Computed values

When BaNi2PAs (P4mm) (spins ferromagnetic) is calculated with TPSS (remark: doubtful), the DOS within ~0.4 eV of E_F is 0.644 states/eV per atom and the electron spin polarization in an energy window around E_F is -26.98 %. When hexagonal Ta3V7Si6 (P-62m) is calculated with SCAN, the DOS within ~0.4 eV of E_F is 0.652 states/eV per atom. When orthorhombic InCuSe (Pma2) is calculated with rVV10, the DOS within ~0.4 eV of E_F is 0.269 states/eV per atom. We ran DFT (LDA) on hexagonal Ti6AlSiC4 (P-6m2) (+2% strain applied along the [1-100] axis) and found that its DOS within ~0.4 eV of E_F is 0.325 states/eV per atom. We ran DFT (PBEsol) on orthorhombic Fe2PtNi5 (Pmm2) (+3% strain applied along the [001] axis) and found that its DOS within ~0.4 eV of E_F is 0.914 states/eV per atom, its electron spin polarization in an energy window around E_F is -54.88 %, its maximum site-projected spin moment is 2.920 Bohr magnetons, its E_strained − E_unstrained is 5.682 meV atom⁻¹ and its uniaxial stress (tension positive) is 5.528 GPa. When rhombohedral MgZr4O8 (R-3m) (with the lattice vectors of MgTi4O8) is calculated with DFT (PBEsol), the DOS within ~0.4 eV of E_F is 0.273 states/eV per atom. We ran DFT (r2SCAN) on cubic pyrochlore Cd2Re2O7 and found that its DOS within ~0.4 eV of E_F is 0.259 states/eV per atom, its electron spin polarization in an energy window around E_F is 63.06 % and its maximum site-projected spin moment is 1.633 Bohr magnetons. When trigonal Ta3NbV2N6 (P321) (-0.8% isotropic strain within the (0001) plane) is calculated with DFT (PBEsol) (remark: doubtful), the DOS within ~0.4 eV of E_F is 0.210 states/eV per atom. When LiTa2O5 (Pnma) is calculated with DFT (r2SCAN) (remark: doubtful: a missing or small moment may come from starting with too little spin, or none), the DOS within ~0.4 eV of E_F is 0.302 states/eV per atom. When HfWS2Se2 (P3m1) is calculated with PBE+D3(BJ), the DOS within ~0.4 eV of E_F is 0.186 states/eV per atom. When triclinic ordered Hf0.75Zr0.25N (P-1) (C2/m-ordered, unlike-pair fraction 42%) is calculated with DFT (PBEsol), the DOS within ~0.4 eV of E_F is 0.287 states/eV per atom. When hexagonal Li4Sr (P63/mmc) (-1.2% strain applied along the [0001] axis) is calculated with DFT (PBE), the DOS within ~0.4 eV of E_F is 0.635 states/eV per atom, the E_strained − E_unstrained is 0.234 meV atom⁻¹ and the uniaxial stress (tension positive) is -0.264 GPa. When trigonal rhenium selenide sulfide (P-3m1) is calculated with r²SCAN+D3(BJ), the DOS within ~0.4 eV of E_F is 0.820 states/eV per atom. We ran DFT (PBE) on AgCuAs2Te2 (Pmn21) and found that its DOS within ~0.4 eV of E_F is 0.237 states/eV per atom. When Hf5Ga3 (P63/mcm) (+2.4% biaxial strain in the (0001) plane) is calculated with DFT (r2SCAN), the DOS within ~0.4 eV of E_F is 0.674 states/eV per atom, the E_strained − E_unstrained is 19.92 meV atom⁻¹ and the mean in-plane stress σ_∥ (positive = tensile) is 6.540 GPa. We ran DFT (PBEsol) on FeGe2 (Fmmm) (+2% biaxial strain in the (110) plane) (remark: doubtful: the run may have ended in a false, metastable or unconverged electronic or spin state) and found that its DOS within ~0.4 eV of E_F is 0.507 states/eV per atom and its maximum site-projected spin moment is 1.315 Bohr magnetons. In experiments on unstrained FeGe2 (I4/mcm), the ordered moment is 1.2 μB (for Fe). We ran WC on gamma-ferrous orthosilicate and found that its DOS within ~0.4 eV of E_F is 0.401 states/eV per atom, its electron spin polarization in an energy window around E_F is -99.46 % and its maximum site-projected spin moment is 3.505 Bohr magnetons. Measurements on Fe2SiO4 (fayalite, Pnma) find an ordered moment of 3.83 μB (for Fe, 35 K, M2 site, neutron diffraction). When monoclinic Nb2TiWO8 (Cm) (+1.5% strain applied along the [001] axis) is calculated with DFT (r2SCAN), the DOS within ~0.4 eV of E_F is 0.321 states/eV per atom and the uniaxial stress (tension positive) is -5.826 GPa. When gamma-cobalt(II) orthosilicate (+1% strain applied along the [001] axis) is calculated with DFT (PBE), the DOS within ~0.4 eV of E_F is 0.598 states/eV per atom, the electron spin polarization in an energy window around E_F is -97.96 %, the maximum site-projected spin moment is 2.594 Bohr magnetons, the E_strained − E_unstrained is 0.583 meV atom⁻¹ and the uniaxial stress (tension positive) is 2.085 GPa. Experimentally, unstrained Co2SiO4 (orthorhombic, Pnma) has an ordered moment of 3.3 μB (for Co, 4.2 K). We ran DFT (PBE) on cuprostibite (dicopper antimonide) and found that its DOS within ~0.4 eV of E_F is 0.320 states/eV per atom. We ran PBE+rVV10L on monoclinic Cd3S2Se (P2/m) ((001) biaxial strain, ε_∥ = -2.4%, ε_⊥ = 0) and found that its DOS within ~0.4 eV of E_F is 0.092 states/eV per atom. When Ti3Ta3C4Si2 (P3m1) (+1.5% biaxial strain in the (10-10) plane) is calculated with DFT (PBEsol), the DOS within ~0.4 eV of E_F is 0.383 states/eV per atom, the E_strained − E_unstrained is 6.748 meV atom⁻¹ and the mean in-plane stress σ_∥ (positive = tensile) is 5.636 GPa. We ran optB88-vdW on trigonal W3NbS7Se (P3m1) and found that its DOS within ~0.4 eV of E_F is 0.194 states/eV per atom. When cubic MnCoS (P-43m) is calculated with SCAN, the DOS within ~0.4 eV of E_F is 0.585 states/eV per atom, the electron spin polarization in an energy window around E_F is 42.34 % and the maximum site-projected spin moment is 3.712 Bohr magnetons. We ran DFT (PBEsol) on Hf8Al4CN3 (P-3m1) (+3% biaxial strain in the (0001) plane) and found that its DOS within ~0.4 eV of E_F is 0.331 states/eV per atom and its mean in-plane stress σ_∥ (positive = tensile) is 8.355 GPa. We ran DFT (r2SCAN) on tetragonal NiMn (P4/mmm) and found that its DOS within ~0.4 eV of E_F is 0.592 states/eV per atom, its max. Γ phonon freq. (computed cell) is 264.7 cm^-1 and its maximum site-projected spin moment is 3.620 Bohr magnetons. We ran optB88-vdW on SnGeSi (Cm) (+2.4% biaxial strain in the (100) plane) and found that its DOS within ~0.4 eV of E_F is 0.129 states/eV per atom, its E_strained − E_unstrained is 9.597 meV atom⁻¹ and its mean in-plane stress σ_∥ (positive = tensile) is 2.312 GPa. We ran DFT (PBEsol) on tetragonal VMo4Si10 (I4/mmm) (under an applied pressure of 7.5 GPa) and found that its DOS within ~0.4 eV of E_F is 0.197 states/eV per atom. We ran r²SCAN+D3(BJ) on orthorhombic Hf3ReS8 (Pmm2) and found that its DOS within ~0.4 eV of E_F is 0.179 states/eV per atom. When 3C-barium ruthenium trioxide is calculated with DFT (LDA), the DOS within ~0.4 eV of E_F is 0.705 states/eV per atom, the electron spin polarization in an energy window around E_F is 2.49 % and the maximum site-projected spin moment is 1.025 Bohr magnetons. We ran PW91 on monoclinic Ta2ZrCN2 (Cm) and found that its DOS within ~0.4 eV of E_F is 0.415 states/eV per atom. We ran DFT (PBEsol) on orthorhombic WGeSi (Ibam) (+2.4% [010] uniaxial strain, lateral dimensions fixed) and found that its DOS within ~0.4 eV of E_F is 0.201 states/eV per atom, its E_strained − E_unstrained is 10.47 meV atom⁻¹ and its uniaxial stress (tension positive) is 9.740 GPa.